Computed values

When Cs2AuSn (P-4m2) is calculated with DFT-r2SCAN, the cell volume per atom is 45.2 Å^3/atom.

We ran optB86b-vdW on Pd3Se4Cl2 (C2/m) and found that its cell volume per atom is 21.9 Å^3/atom.

In experiments on Au3K3Sb2 (R-3m), the volume is 29.83 Å³/atom (diffraction). When rhombohedral Au3K3Sb2 (R-3m) is calculated with r²SCAN+rVV10, the cell volume per atom is 29.4 Å^3/atom.

We ran DFT-r2SCAN on cubic Ga4Pt3Sn3 (Im-3m) and found that its cell volume per atom is 19.2 Å^3/atom.